PBEsol gives Co5 Ir1 [No. 12] (+1% uniaxial deformation along [100]) a mean atomic volume of 11.2 Å3/atom.

PBE predicts that P1 Pd1 Pt1 [No. 189] has a mean atomic volume of 15.2 Å3/atom.

LAK predicts that Hf1 N2 W1 [No. 187] (remark: doubtful: it includes the strain energy of another functional's geometry) has an E$_{form}$ of -0.78 eV per atom.

GFN1-xTB (tight binding) gives rhombohedral graphite (C) [R-3m] (started as C2/m) an isotropic shear modulus μ (Hill approximation) of 110.1 GPa, a modulus of elasticity (Hill average) of 274.4 GPa, an energy relative to the P63/mmc phase of -0.01 meV per atom and a polycrystalline Poisson's ratio ν (Hill average) of 0.246. Experimentally, C (diamond, Fd-3m) has a shear modulus of 536 GPa (treated as isotropic solid), a Young's modulus of 1140 GPa and a Poisson's ratio of 0.069 (polycrystal, CVD).

PBEsol gives a 2D sheet of Cd1 O4 Zn3 a CBM effective mass of 0.38 m0.

PBE+D3(BJ) predicts that Mo4 S5 Se1 Te2 [No. 156] (at a pressure of 4 GPa) (remark: doubtful) has a density of states within about 0.4 eV of the Fermi energy of 0.115 states/eV per atom.

BLYP predicts that Ag1 Al1 Pt1 Ru2 [No. 107] has a density of states within about 0.2 eV of the Fermi energy of 1.131 states/eV per atom.

MACE-MPA-0 (machine-learned potential) predicts that Al3 Cd1 Ga1 O8 Zn1 [No. 160] ((0001) plane strained biaxially by -1.5%) has a ΔE vs. the undeformed cell of 4.998 meV per atom and a mean biaxial stress (tension positive) of -5.218 GPa.

PBEsol predicts that Al5 N6 Sc1 [No. 12] has a shortest Sc nearest-neighbour distance of 2.140 angstrom and a d$_{max}$ from Sc to its first coordination shell of 2.149 angstrom.

LAK gives Ag [Fm-3m] (at 6 GPa) a calculated E$_{gap}$ of 0.00 eV. In the lab, Ag (Fm-3m) at ambient pressure shows a band gap of 0 eV (a metal, no gap).

Stillinger-Weber (force field) gives CdHg6Se3Te4 [R3m] (remark: without LO-TO splitting) a top zone-centre optical mode of 207 cm⁻¹.

PBE predicts that AlB2P2Sb [P3m1] (at 10 GPa) (remark: doubtful: the gap is so narrow that the bands may be crossed or inverted) has a calculated minimum vertical band gap of 0.695 eV.

B3LYP gives C2 Cu1 Fe1 O6 [No. 148] ((0001) plane strained biaxially by -1.5%) a calculated E$_{gap}$ of 0.86 eV.

r²SCAN+D3(BJ) gives zinc telluride (ZnTe) [No. 160] (remark: doubtful: it includes the strain energy of another functional's geometry) a ΔE relative to the WZ phase of -5.65 meV per atom.

MACE-MPA-0 (machine-learned potential) predicts that Ba1 O6 Sc1 Sr1 Ta1 [No. 131] has a highest zone-center phonon frequency of the computed cell of 797.8 cm⁻¹ and an energy relative to the F$\bar{4}$3m ordering of -0.789 meV per atom.

PBEsol predicts that wurtzite beryllium oxide [No. 186] (remark: without LO-TO splitting) has a top zone-centre optical mode of 871 cm⁻¹. As measured, BeO (P63mc) has a highest zone-centre phonon of 1097 cm⁻¹ (bromellite, Raman).